Simulation summary

[SevenNet-l3i5 (machine-learned potential)] NiAu4Ag (P4/mmm): formation energy = 0.06 eV/atom
[r2SCAN+rVV10] Ta2Cr2C3 (C2/m, #12), +2% biaxial strain in the (010) plane: density of states within about 0.2 eV of the Fermi level = 0.454 states/eV per atom, energy relative to the unstrained cell = 15.33 meV/atom, mean in-plane stress, positive in tension = 11.06 GPa
[HSE06 hybrid DFT] 2H-SiC, +2.4% uniaxial strain along [1-100], other dimensions held: calculated smallest direct gap = 4.895 eV; vs measured: unstrained SiC (3C, F-43m): smallest direct gap 6.0 eV (298 K)
[r2SCAN meta-GGA] Co9TiTa2 (P-3m1, #164), -3% biaxial strain in the (0001) plane: density of states within about 0.4 eV of the Fermi level = 0.846 states/eV per atom, energy relative to the unstrained cell = 41.14 meV/atom, mean in-plane stress, positive in tension = -20.41 GPa
[HSE06 hybrid DFT] NbTaSnO6 (Cm, #8): calculated band gap = 3.11 eV
[rVV10] Ti3S2Te4 (P3m1, #156): volume = 25.3 Å³/atom
[HSE06 hybrid DFT] epsilon-MoO3, +0.75% uniaxial strain along [001]: calculated smallest direct gap = 4.240 eV; vs measured: MoO3 (orthorhombic alpha-MoO3, Pnma): smallest direct gap 3.2 eV (nanostructure, diffuse reflectance spectroscopy)
[r2SCAN0] Ag2Rb2SeTe (P-6m2, #187): calculated band gap = 1.66 eV